Benchmark for Ag(C4H4N2)(NO2) (C2/c)

Volume
- lab: 10.95 Å³/atom (220 K, diffraction)
- calculated, r2SCAN+rVV10: 10.18 Å³/atom